Q: What does r²SCAN+D3(BJ) give for AuS₂Cl (C222₁) (-0.5% uniaxial strain parallel to [100])?
A: The average volume per atom is 24 Å³/atom.

Q: What does r2SCAN give for Sn₂Nb (Fddd) (under 3 GPa)?
A: The average volume per atom is 22 Å³/atom.
As measured, Sn2Nb (Fddd) at ambient pressure has a volume of 22.19 Å³/atom (diffraction).

Q: What does HSE06 give for InCoCa (Pnma)?
A: The average volume per atom is 21 Å³/atom.

Task: estimate the LDA result for Ge₂N₂O (Cmc2₁) (-1% uniaxial strain parallel to [010]).
Answer: average volume per atom 13 Å³/atom
Measurements on unstrained Ge2N2O (Cmc21) find a volume of 13.68 Å³/atom (diffraction).

Task: estimate the r2SCAN result for Y2GaAlN4 (C2/m).
Answer: average volume per atom 12 Å³/atom

Q: What does SOGGA give for GaZnTi₆ (Pm3̄) (+1.5% equibiaxial strain in (001))?
A: The average volume per atom is 16 Å³/atom.

Q: What does HSE06 give for Zn₅NiTi₂ (I4/mmm) (-1% equibiaxial strain in (110))?
A: The average volume per atom is 14 Å³/atom.

Task: estimate the r2SCAN result for CdK₂SiTe₄ (I4̄2m) (I4̄2m ordered phase, 100% dissimilar pairs).
Answer: average volume per atom 34 Å³/atom